Calculated properties

[WC] hexagonal MoCoSi (space group No. 189), +0.75% strain applied along the [11-20] axis: N(E) within ~0.2 eV of EF = 1.097 states/eV per atom
[DFT (r2SCAN)] rhombohedral Li3Fe3PdO8 (space group No. 166): unit cell dimension a = 5.928 angstrom, cell parameter along the c axis = 14.49 angstrom, volumetric mass density = 4.777 g/cm^3, average nearest-neighbor distance = 2.044 angstrom
[DFT-PBE] Na3As-type Rb3As (space group P63/mmc), +2% biaxial strain in the (0001) plane: lowest zone-center optical phonon frequency (negative if imaginary) = 32.13 1/cm
[DFT (LDA)] SnSeTe, free-standing 2D crystal, in the unit cell of WSeTe (remark: doubtful): workfunction = 5.70 eV
[MACE-MPA-0 (machine-learned potential)] tetragonal TiHfCN (space group No. 123), +2.25% (001) biaxial strain (remark: without LO-TO splitting): highest Γ-point phonon frequency = 564 1/cm
[DFT-PBE] monoclinic Al3SbAs2O12 (space group No. 5) (remark: doubtful): directional harmonic mean hole mass ⟨1/mh*⟩⁻¹ = 4.550 m_e
[PET-OMat-S+D3(BJ) (machine-learned potential)] InN, -2.25% (0001) biaxial strain: volume per atom = 15.3 Å^3/atom; vs observed: unstrained InN (P63mc): volume 15.39 Å³/atom (diffraction)
[PBE+D3(BJ)] AlB5N6 (space group R32), -2% biaxial strain in the (0001) plane (remark: doubtful): CBM effective mass = 1.04 m_e
[GFN1-xTB (tight binding)] monoclinic NbTi5C2N2 (space group No. 5): lowest zone-center optical phonon frequency (negative if imaginary) = 152.8 1/cm
[DFT-PBE] YHF2 (space group P4/mmm): average high-frequency dielectric constant = 2.325
[DFT-PBEsol] monoclinic Mg2GaAl3O8 (space group No. 8), +2.4% strain applied along the [010] axis: CBM effective mass = 0.33 m_e
[DFT-PBE] monoclinic Sc3In2Al3N8 (space group No. 8) (remark: doubtful): CBM effective mass = 1.49 m_e